## tetragonal Ti2SiBiTe2 (P-4m2)
r²SCAN+rVV10 results
cell volume per atom: 21.4 A^3/atom

## tetragonal BiBaCs (P4/nmm), at a pressure of 3 GPa
DFT (PBEsol) results
cell volume per atom: 43.9 A^3/atom

## La2Cu3ZnSn4 (P-4m2)
DFT (r2SCAN) results
cell volume per atom: 21.9 A^3/atom

## tetragonal GaInCu2S4 (I-42m), at a pressure of 4.5 GPa
DFT (r2SCAN) results
cell volume per atom: 18.9 A^3/atom

## monoclinic Hg3CdZnS2Te3 (Pm), (001) plane strained biaxially by -1%
DFT (PBEsol) results
cell volume per atom: 28.9 A^3/atom

## monoclinic Zr3Cd2O8 (C2/m)
DFT (r2SCAN) results
cell volume per atom: 14.3 A^3/atom

## monoclinic Sr2TeSeV4O16 (C2/m), uniaxial strain ∥ [100]: +0.5%
DFT (r2SCAN) results
cell volume per atom: 15.2 A^3/atom

## tetragonal Cd4BeS5 (I-4), (001) plane strained biaxially by +0.75%
DFT (PBEsol) results
cell volume per atom: 22.1 A^3/atom

## cubic Cu7ScO12 (Im-3), (110) plane strained biaxially by +1.5%
DFT (PBEsol) results
cell volume per atom: 9.5 A^3/atom

## cubic selenium (Se) (Pm-3m)
HISS results
cell volume per atom: 21.5 A^3/atom
experimental value: Se (P21/c): volume = 28.47 Å³/atom (173 K, diffraction)

## Y2Ag5Si2 (P4/mmm)
SevenNet-l3i5 (machine-learned potential) results
cell volume per atom: 19.7 A^3/atom

## orthorhombic Al6NiRh3 (Amm2), at a pressure of 8 GPa
DFT (r2SCAN) results
cell volume per atom: 12.9 A^3/atom

## Mg2SnHg2S5 (R3m), at 12 GPa
BEEF-vdW results
cell volume per atom: 18.5 A^3/atom

## tetragonal tantalum phosphide (TaP) (I4_1md), (100) plane strained biaxially by +3%
vdW-DF-cx results
cell volume per atom: 16.2 A^3/atom

## monoclinic TaBiBa2O6, (010) plane strained biaxially by +1.5%
MACE-MPA-0 (machine-learned potential) results
cell volume per atom: 16.6 A^3/atom

## orthorhombic La4Ba4Sb3As (Amm2)
DFT (PBEsol) results
cell volume per atom: 35.4 A^3/atom

## tetragonal Ti2Pb3O5F4 (I4/mmm)
DFT (PBEsol) results
cell volume per atom: 12.7 A^3/atom

## orthorhombic dichromium carbide (Cr2C) (Fddd), (001) plane strained biaxially by -3%
DFT (PBEsol) results
cell volume per atom: 8.4 A^3/atom

## orthorhombic Zn2HgCdS4 (Fmm2)
PET-OMat-S (machine-learned potential) results
cell volume per atom: 23.2 A^3/atom

## tetragonal CuPt6Zr (P4/mmm)
EAM (force field) results
cell volume per atom: 15.5 A^3/atom

## tetragonal SnNiCu2 (P4/mmm), uniaxial strain ∥ [110]: -3%
DFT (PBEsol) results
cell volume per atom: 13.1 A^3/atom
experimental value: unstrained SnNiCu2 (Fm-3m): volume = 13.26 Å³/atom (diffraction)

## monoclinic tungsten diarsenide (WAs2) (C2/m), (001) plane strained biaxially by +2.4%
PET-OMAD-S (machine-learned potential) results
cell volume per atom: 17.2 A^3/atom

## cubic GaCu3 (Pm-3m)
MACE-MPA-0 (machine-learned potential) results
cell volume per atom: 12.7 A^3/atom

## hexagonal PdBaAs (P-6m2)
DFT (PBEsol) results
cell volume per atom: 25.3 A^3/atom

## triclinic GaAlNa2SSe3 (P1)
DFT (PBEsol) results
cell volume per atom: 25.0 A^3/atom

## tetragonal ordered Cd0.25Zn0.75Se (P-4m2)
BLYP results
cell volume per atom: 25.9 A^3/atom

## orthorhombic Cu4RbFr3 (Pmmm), (001) plane strained biaxially by +1%
DFT (r2SCAN) results
cell volume per atom: 40.6 A^3/atom

## cubic perovskite BaNbO3 (Pm-3m), +1% biaxial strain in the (110) plane
PET-OMAD-S (machine-learned potential) results
cell volume per atom: 13.7 A^3/atom
experimental value: unstrained BaNbO3 (Pm-3m): volume = 13.18 Å³/atom (diffraction)

## tetragonal CaCu2SiTe4 (I-42m)
DFT (r2SCAN) results
cell volume per atom: 29.6 A^3/atom

## rhombohedral HgCdSeTe (R3m)
PET-OMat-S+D3(BJ) (machine-learned potential) results
cell volume per atom: 32.1 A^3/atom

## rhombohedral TlScK2Cl6 (R3), R3 atomic arrangement with 80% mixed pairs
DFT (PBEsol) results
cell volume per atom: 30.4 A^3/atom

## Sc6Zn6SnPb2 (C2/m), at 9 GPa
DFT (PBEsol) results
cell volume per atom: 17.3 A^3/atom